Simulation summary

Compound  Symmetry  Case  Functional  Remark  Theoretical bandgap energy [eV]  experiment
CaCu2Pt3  Cmmm  -  DFT (PBEsol)  -  0.00  -
In2AlSb3  P3m1  (11-20) surface, 9.1 Å film  HSE06@PBE  -  1.26  -
MgZnTe2  P3m1  -  HSE06@PBE  -  2.14  -
CdZnSeTe  R3m  -  PBE+D3  -  0.78  -
InGaPAs  P3m1  (11-20) surface, 8.3 Å film  HSE06@PBE  -  1.96  -
WMoO6  Pm  -  rev-vdW-DF2  -  1.43  -
tetragonal perovskite strontium zirconate  -  -  HSE06@PBE  -  5.60  -
Bi2SSeTe  R3m  nanosheet, 2-layer  PBEsol+D3(BJ)  -  0.71  -
Pd4Ni2Sn3  Amm2  -  optB88-vdW  -  0.00  -
ZnAl2  P-3m1  -  DFT (PBEsol)  -  0.00  -
Co2AgCu (010) surface  Cm  5.2 Å thick  vdW-DF-cx  -  0.00  -
zinc-blende boron phosphide (110) surface  F-43m  14.4 Å thick  HSE06 hybrid DFT  -  1.16  bulk BP (F-43m): band gap = 2.0 eV (300 K)
delafossite CuRhO2 (11-20) surface  R-3m  9.2 Å thick  PW91  doubtful: the gap is so narrow that the bands may be crossed or inverted  0.07  CuRhO2 (R-3m): optical gap = 1.9 eV (roughly, at an unstated temperature, by diffuse reflectance, on a powder)
t-zirconia  -  -  DFT-LDA  -  3.95  band gap = 5.8 eV (tetragonal)
Tl2AlInSe4 (100) surface  I-42m  8.0 Å thick  HSE06@PBE  -  1.65  -
VTaO4  Pmma  -  r2SCAN meta-GGA  -  0.00  -
InGaAl4N6  Cm  -  LAK  -  3.18  -
ScGaAl6N8  P1  -  PW91  -  3.71  -
rutile hafnium oxide (001) surface  -  19.4 Å thick  HSE06@PBE  -  5.25  bulk HfO2 (monoclinic, P21/c): band gap = 5.8 eV
Ni2Au (100) surface  C2/m  6.5 Å thick  DFT-LDA  -  0.00  -
L12 NbIr3 (111) surface  -  9.1 Å thick  RPBE  -  0.00  -
Li2ZnCdAs2  P-4m2  -  HSE06 hybrid DFT  -  0.97  -
Ru2Rh3NiAl6  Pmmm  -  DFT (PBE)  -  0.00  -
ZnSiN2  P3m1  (11-20) surface, 7.7 Å film  PBE0@PBE  -  3.19  -